Calculated properties

ordered ZnSi<sub>0.75</sub>Ge<sub>0.25</sub>N<sub>2</sub> (P1, #1) by SevenNet-0+D3(BJ) (machine-learned potential) -> isotropic shear modulus μ (Hill approximation) 98.98 GPa, Young's modulus (Voigt–Reuss–Hill average) 254.3 GPa, Poisson's ratio ν<sub>H</sub> in the Hill approximation 0.285, longitudinal sound velocity v<sub>l</sub> (polycrystalline) 7.962 km s⁻¹, transverse acoustic velocity v<sub>T</sub> in polycrystalline form 4.368 km s⁻¹, Debye temperature from elastic constants 659.8 K
diamond cubic Si (Fd-3m) by GGA-PBEsol -> isotropic shear modulus μ (Hill approximation) 61.69 GPa, Young's modulus (Voigt–Reuss–Hill average) 151.8 GPa, stiffness matrix element C11 156.6 GPa, stiffness matrix element C12 62.41 GPa, stiffness matrix element C44 73.89 GPa; vs observed: shear modulus = 64.1 GPa, Young's modulus = 165 GPa (bulk), C11 = 167.4 GPa (single crystal, 298 K), C12 = 64 GPa (single crystal, 300 K), C44 = 80 GPa (cubic)
zinc-blende AlP (F-43m) by GGA-PBEsol -> isotropic shear modulus μ (Hill approximation) 45.77 GPa, Young's modulus (Voigt–Reuss–Hill average) 116.8 GPa, stiffness matrix element C11 128.0 GPa, stiffness matrix element C12 66.38 GPa, stiffness matrix element C44 59.68 GPa
rutile nickel fluoride (P4<sub>2</sub>/mnm, #136) by SevenNet-l3i5 (machine-learned potential) -> isotropic shear modulus μ (Hill approximation) 40.04 GPa, Young's modulus (Voigt–Reuss–Hill average) 107.9 GPa, Poisson's ratio ν<sub>H</sub> in the Hill approximation 0.347, longitudinal sound velocity v<sub>l</sub> (polycrystalline) 6.065 km s⁻¹, transverse acoustic velocity v<sub>T</sub> in polycrystalline form 2.933 km s⁻¹, Debye temperature from elastic constants 434.8 K; vs observed: shear modulus = 45.9 GPa, Poisson's ratio = 0.331 (rutile, 300 K, Hill average from single-crystal elastic constants, ultrasonic pulse), longitudinal speed of sound = 6.147 km/s (rutile, 300 K, isotropic Hill average from single-crystal elastic constants, ultrasonic pulse), transverse speed of sound = 3.088 km/s (rutile, 300 K, isotropic Hill average from single-crystal elastic constants, ultrasonic pulse), Debye temperature = 459 K (single crystal, from elastic constants)
zirconium silicate (F-43m, #216) by MACE-MPA-0 (machine-learned potential) -> isotropic shear modulus μ (Hill approximation) 15.52 GPa, Young's modulus (Voigt–Reuss–Hill average) 44.25 GPa, stiffness matrix element C11 113.2 GPa, stiffness matrix element C12 92.58 GPa, stiffness matrix element C44 20.41 GPa, Poisson's ratio ν<sub>H</sub> in the Hill approximation 0.426; vs observed: ZrSiO4 (I41/amd): shear modulus = 109.3 GPa (single crystal, 295 K, Voigt-Reuss-Hill average of measured adiabatic elastic constants); ZrSiO4 (zircon, I41/amd): Young's modulus = 195 GPa (ceramic, 298 K, monolithic, average of four samples, flexure load-deflection), Poisson's ratio = 0.25 (298 K)
ordered CdS<sub>0.8</sub>Te<sub>0.2</sub> (R3m, #160) by PET-MAD-S 1.6 (machine-learned potential) -> isotropic shear modulus μ (Hill approximation) 15.30 GPa, Young's modulus (Voigt–Reuss–Hill average) 41.98 GPa, stiffness matrix element C11 80.61 GPa, stiffness matrix element C12 44.08 GPa, stiffness matrix element C13 39.34 GPa, stiffness matrix element C33 84.46 GPa
ordered Cd<sub>0.125</sub>Zn<sub>0.875</sub>S<sub>0.75</sub>Te<sub>0.25</sub> (P3m1, #156) by PET-OMAD-S (machine-learned potential) -> isotropic shear modulus μ (Hill approximation) 26.48 GPa, Young's modulus (Voigt–Reuss–Hill average) 69.79 GPa, stiffness matrix element C11 100.7 GPa, stiffness matrix element C12 47.98 GPa, stiffness matrix element C13 39.58 GPa, stiffness matrix element C33 119.9 GPa
InAlO<sub>3</sub> (R32, #155) by MACE-MPA-0+D3(BJ) (machine-learned potential) -> isotropic shear modulus μ (Hill approximation) 89.66 GPa, Young's modulus (Voigt–Reuss–Hill average) 233.1 GPa, stiffness matrix element C11 345.8 GPa, stiffness matrix element C12 163.9 GPa, stiffness matrix element C13 116.6 GPa, stiffness matrix element C33 283.3 GPa
δ-TaN (Fm-3m) by PET-MAD-S 1.6 (machine-learned potential) -> isotropic shear modulus μ (Hill approximation) 59.06 GPa, Young's modulus (Voigt–Reuss–Hill average) 165.9 GPa, stiffness matrix element C11 617.1 GPa, stiffness matrix element C12 128.2 GPa, stiffness matrix element C44 9.13 GPa, Poisson's ratio ν<sub>H</sub> in the Hill approximation 0.405; vs observed: TaN (hexagonal): Young's modulus = 590 GPa
HfSi<sub>4</sub>C<sub>5</sub> (P3m1, #156) by GFN1-xTB (tight binding) -> isotropic shear modulus μ (Hill approximation) 47.26 GPa, Young's modulus (Voigt–Reuss–Hill average) 129.8 GPa, stiffness matrix element C11 331.4 GPa, stiffness matrix element C12 106.0 GPa, stiffness matrix element C13 78.70 GPa
perovskite-type LaRh<sub>3</sub>B, 4 GPa by PET-OMat-S (machine-learned potential) -> isotropic shear modulus μ (Hill approximation) 81.10 GPa, Young's modulus (Voigt–Reuss–Hill average) 212.1 GPa, stiffness matrix element C11 318.9 GPa, stiffness matrix element C12 116.1 GPa, stiffness matrix element C44 69.80 GPa, Poisson's ratio ν<sub>H</sub> in the Hill approximation 0.308
AuZnH<sub>2</sub> (P4/mmm, #123) by PET-OMAD-S (machine-learned potential) (remark: doubtful: it relaxed to a cell whose proportions differ from the given one's by over 8%) -> isotropic shear modulus μ (Hill approximation) 20.69 GPa, Young's modulus (Voigt–Reuss–Hill average) 55.23 GPa, stiffness matrix element C11 138.2 GPa, stiffness matrix element C12 52.49 GPa, stiffness matrix element C13 34.78 GPa, stiffness matrix element C33 51.57 GPa
Ni2AuAg (Pmm2) by EAM (force field) -> isotropic shear modulus μ (Hill approximation) 36.70 GPa, Young's modulus (Voigt–Reuss–Hill average) 101.1 GPa, Poisson's ratio ν<sub>H</sub> in the Hill approximation 0.378, longitudinal sound velocity v<sub>l</sub> (polycrystalline) 3.915 km s⁻¹, transverse acoustic velocity v<sub>T</sub> in polycrystalline form 1.736 km s⁻¹, Debye temperature from elastic constants 239.8 K
ordered InSe<sub>0.5</sub>S<sub>0.5</sub> (P-6m2, #187) by DFT-LDA -> isotropic shear modulus μ (Hill approximation) 16.14 GPa, Young's modulus (Voigt–Reuss–Hill average) 41.38 GPa, stiffness matrix element C11 76.62 GPa, stiffness matrix element C12 25.85 GPa, stiffness matrix element C13 14.83 GPa
SnGe2C3 (Cc), P1 order by PET-MAD-S 1.6 (machine-learned potential) -> isotropic shear modulus μ (Hill approximation) 126.0 GPa, Young's modulus (Voigt–Reuss–Hill average) 300.7 GPa, max. Γ phonon freq. (computed cell) 737.4 cm-1, relative energy E<sub>rel</sub> (reference: Imm2 ordering) -0.806 meV/atom
Hg<sub>2</sub>ZnS<sub>2</sub>Se (P3m1, #156) by GGA-PBE (remark: doubtful) -> isotropic shear modulus μ (Hill approximation) 16.69 GPa, Young's modulus (Voigt–Reuss–Hill average) 45.13 GPa, stiffness matrix element C11 72.19 GPa, stiffness matrix element C12 37.87 GPa, stiffness matrix element C13 36.22 GPa, stiffness matrix element C33 95.48 GPa
TiAl<sub>3</sub>O<sub>6</sub> (R3, #146) by MACE-MPA-0 (machine-learned potential) -> isotropic shear modulus μ (Hill approximation) 110.9 GPa, Young's modulus (Voigt–Reuss–Hill average) 283.8 GPa, stiffness matrix element C11 408.2 GPa, stiffness matrix element C12 168.8 GPa, stiffness matrix element C13 119.2 GPa, stiffness matrix element C33 327.1 GPa
NaCl-type lanthanum monoselenide by CHGNet 0.3.0 (machine-learned potential) -> isotropic shear modulus μ (Hill approximation) 19.37 GPa, Young's modulus (Voigt–Reuss–Hill average) 53.32 GPa, stiffness matrix element C11 132.3 GPa, stiffness matrix element C12 41.64 GPa, stiffness matrix element C44 10.04 GPa, Poisson's ratio ν<sub>H</sub> in the Hill approximation 0.376
cubic cesium silver indium bromide by r²SCAN -> isotropic shear modulus μ (Hill approximation) 11.01 GPa, Young's modulus (Voigt–Reuss–Hill average) 29.00 GPa, stiffness matrix element C11 41.89 GPa, stiffness matrix element C12 18.73 GPa, stiffness matrix element C44 10.64 GPa
Mn<sub>3</sub>CuZn<sub>4</sub> (Cmmm, #65) by PET-OMat-S (machine-learned potential) -> isotropic shear modulus μ (Hill approximation) 45.53 GPa, Young's modulus (Voigt–Reuss–Hill average) 117.0 GPa, Poisson's ratio ν<sub>H</sub> in the Hill approximation 0.285, longitudinal sound velocity v<sub>l</sub> (polycrystalline) 4.485 km s⁻¹, transverse acoustic velocity v<sub>T</sub> in polycrystalline form 2.460 km s⁻¹, Debye temperature from elastic constants 342.8 K
ordered Sn<sub>0.125</sub>Si<sub>0.875</sub> (P-43m, #215) by GFN1-xTB (tight binding) -> isotropic shear modulus μ (Hill approximation) 39.57 GPa, Young's modulus (Voigt–Reuss–Hill average) 102.8 GPa, stiffness matrix element C11 124.5 GPa, stiffness matrix element C12 65.48 GPa, stiffness matrix element C44 48.14 GPa, Poisson's ratio ν<sub>H</sub> in the Hill approximation 0.299
AlGaBi2 (P3m1) by PET-OMat-S (machine-learned potential) -> isotropic shear modulus μ (Hill approximation) 19.70 GPa, Young's modulus (Voigt–Reuss–Hill average) 49.94 GPa, stiffness matrix element C11 63.57 GPa, stiffness matrix element C12 24.48 GPa, stiffness matrix element C13 17.62 GPa, stiffness matrix element C33 75.25 GPa
AuAsO<sub>2</sub> (R-3m, #166) by MACE-MPA-0 (machine-learned potential) -> isotropic shear modulus μ (Hill approximation) 26.59 GPa, Young's modulus (Voigt–Reuss–Hill average) 72.53 GPa, stiffness matrix element C11 112.9 GPa, stiffness matrix element C12 60.30 GPa, stiffness matrix element C13 75.42 GPa, stiffness matrix element C33 181.1 GPa
NiCdZnO<sub>3</sub> (Imm2, #44) by MACE-MPA-0 (machine-learned potential) -> isotropic shear modulus μ (Hill approximation) 21.82 GPa, Young's modulus (Voigt–Reuss–Hill average) 61.22 GPa, Poisson's ratio ν<sub>H</sub> in the Hill approximation 0.403, longitudinal sound velocity v<sub>l</sub> (polycrystalline) 4.832 km s⁻¹, transverse acoustic velocity v<sub>T</sub> in polycrystalline form 1.951 km s⁻¹, Debye temperature from elastic constants 274.7 K